wurtzite CdSe, (10-10) surface, 11.2 Å thin film / HSE06@PBE / computed minimum direct energy gap 1.923 eV [experimental value: bulk CdSe (P63mc): band gap = 1.7 eV (bulk)]
ZnTe (F-43m, no. 216), (110) surface, 12.9 Å thin film / HSE06 / computed minimum direct energy gap 2.629 eV [experimental value: bulk ZnTe (F-43m): band gap = 2.2 eV (approximate)]
WMo2Si6 (C222) / r2SCAN (remark: doubtful: the gap is so narrow that the bands may be crossed or inverted) / computed minimum direct energy gap 0.687 eV
ordered InSe0.5S0.5 (P6_3mc, no. 186), freestanding sheet, 1 ML / HSE06@PBE / computed minimum direct energy gap 2.534 eV
NaCl-type CdS, (001) surface, 16.2 Å thin film / HSE06 / computed minimum direct energy gap 2.482 eV [experimental value: bulk CdS (hexagonal, P63mc): band gap = 2.42 eV]
HgTiN2 (P3m1), (11-20) surface, 6.9 Å film / HSE06 / computed minimum direct energy gap 2.410 eV
ordered In0.4Ga0.2Al0.4As (R3m, no. 160) / PBEsol / computed minimum direct energy gap 0.146 eV
Sn2Ge6S3Se5 (Pm), sheet, 2 layers / LDA / computed minimum direct energy gap 0.734 eV
PtCs2C2 (P-3m1, no. 164) / HSE06@PBE / computed minimum direct energy gap 2.099 eV
InSc2N3 (Immm, no. 71), (010) surface, 6.9 Å thin film / HSE06 / computed minimum direct energy gap 2.581 eV
zinc-blende BN / PBEsol / computed minimum direct energy gap 8.790 eV [experimental value: BN (hexagonal (layered), P63/mmc): smallest direct gap = 6.42 eV (film, 300 K, photocurrent excitation spectroscopy)]
Al5P4As (Imm2) / vdW-DF-cx / computed minimum direct energy gap 1.375 eV
ferroelectric LiTaO3 (R3c), (11-20) surface, 7.8 Å film / HSE06 / computed minimum direct energy gap 4.615 eV [experimental value: bulk LiTaO3 (R3c): smallest direct gap = 4.9 eV (298 K)]
zincite (ZnO), (10-10) surface, 11.2 Å thin film / PBE+D3 / computed minimum direct energy gap 1.106 eV [experimental value: bulk ZnO (wurtzite, P63mc): band gap = 3.37 eV]
Ge7C (P3m1, no. 156), (11-20) surface, 9.5 Å thin film / PBEsol (remark: doubtful: the gap is so narrow that the bands may be crossed or inverted) / computed minimum direct energy gap 0.212 eV
Al2O3, (0001)-oriented slab, ~9 Å thick, outermost Al replaced by Ga / RPBE / computed minimum direct energy gap 3.994 eV
tetragonal HfO2, (100) surface, 7.1 Å thin film / HSE06@PBE / computed minimum direct energy gap 5.566 eV [experimental value: bulk HfO2 (phase not stated): smallest direct gap = 5.9 eV]
GaCaGeH (P3m1, no. 156), (11-20) surface, 10.4 Å thin film / r2SCAN / computed minimum direct energy gap 0.883 eV
orthorhombic tridymite (SiO2) (C222_1, no. 20), (110) surface, 4.4 Å thin film / PBE0@PBE / computed minimum direct energy gap 8.108 eV [experimental value: bulk SiO2 (P42/mnm): optical gap = 8.75 eV (single crystal, 290 K, optical absorption threshold)]
ordered AlAs0.5Sb0.5 (P3m1, no. 156), (11-20) surface, 10.4 Å thin film / MS2 / computed minimum direct energy gap 1.498 eV
gamma-SnF2 (P41212), (101) surface, 8.6 Å film / HSE06 / computed minimum direct energy gap 4.695 eV
YAgSe2 (P3m1), (11-20) surface, 6.2 Å film / HSE06@PBE / computed minimum direct energy gap 2.360 eV
ordered Ba0.5Sr0.5F2 (R-3m, no. 166) / PBE / computed minimum direct energy gap 6.607 eV
ZnI2 (P4_2/nmc, no. 137), freestanding sheet, 1 ML / rVV10 / computed minimum direct energy gap 2.608 eV [experimental value: bulk ZnI2 (I41/acd): band gap = 4.75 eV]